DFT results

compound	symmetry	case	functional	remark	result	lab value
FrK2AgAu2As2	C2/m	-	r²SCAN	-	E_f -0.56 eV/atom	-
Pd3Sn	P63/mmc	-	revTPSS	-	E_f -0.58 eV/atom	-
Co2Pt7 intermetallic	P-31m	-	PBEsol	-	atomic volume 14.2 Å³/atom	-
cesium niobium oxide (Cs3NbO4)	Imm2	-1.5% biaxial strain in the (001) plane	HSE06	-	calculated bandgap 4.80 eV	-
MoMnFeZn	F-43m	-	r²SCAN	doubtful	net magnetic moment μ 1.27 μB per atom	-
Cd4Te3Se	P-43m	-	PBEsol+D3	-	calculated bandgap 0.47 eV	-
indium gallium nitride (In4GaN5)	I4/m	+1.6% uniaxial strain along [100], other dimensions held	HSE06	-	calculated Eg (direct) 1.958 eV; ΔE vs. the undeformed cell 2.744 meV atom⁻¹; uniaxial normal stress (compression negative) 4.926 GPa	Ga0.2In0.8N (alloy, P63mc): band gap 0.98 eV (film, 10 K, photoluminescence)
monoclinic ZrO2	P21/c	+4.5% shear strain between [010] and [100]	r²SCAN	doubtful	directional harmonic mean hole mass ⟨1/mh*⟩⁻¹ 2.698 m0	-
ZnV2Se4	C2/m	-	LDA	-	near-Fermi-level density of states (DOS, window half-width ≈ 0.2 eV) 0.541 states/eV per atom	-
lutetium zirconium silicide (LuZrSi2)	Amm2	-	r²SCAN	-	near-Fermi-level density of states (DOS, window half-width ≈ 0.2 eV) 0.387 states/eV per atom; mean Fermi velocity ⟨vF⟩ 4.290 10⁵ m/s; isotropic shear modulus μ (Hill approximation) 82.22 GPa; Hill-averaged Young's modulus 201.6 GPa; Voigt-Reuss-Hill Poisson ratio ν_VRH 0.226; vL (polycrystal) 5.682 km/s	-
AuZn5 intermetallic	P2_1/m	-0.75% biaxial strain in the (010) plane	r²SCAN	-	near-Fermi-level density of states (DOS, window half-width ≈ 0.4 eV) 0.246 states/eV per atom; ΔE vs. the undeformed cell 1.056 meV atom⁻¹; mean in-plane stress σ∥ (positive = tensile) -1.187 GPa	-
BaLi2Si	P63/mmc	-	vdW-DF3-opt2	-	near-Fermi-level density of states (DOS, window half-width ≈ 0.2 eV) 0.285 states/eV per atom	-
thallium ytterbium selenide (TlYbSe2)	P6_3/mmc	on the lattice of CsYbSe2	HSE06	4f levels left out	calculated bandgap 1.59 eV	-
Ga2B3N3P2	I-4m2	at 6 GPa	r²SCAN	doubtful: the cell's symmetry or starting geometry may have kept it from a lower structure	atomic volume 9.9 Å³/atom	-
GeBi2Te4	I-4m2	-	HSE06	-	calculated Eg (direct) 0.207 eV	GeBi2Te4 (R-3m): band gap 0.23 eV
ScYAsSb	R3m	-	HISS	-	near-Fermi-level density of states (DOS, window half-width ≈ 0.2 eV) 0.087 states/eV per atom	-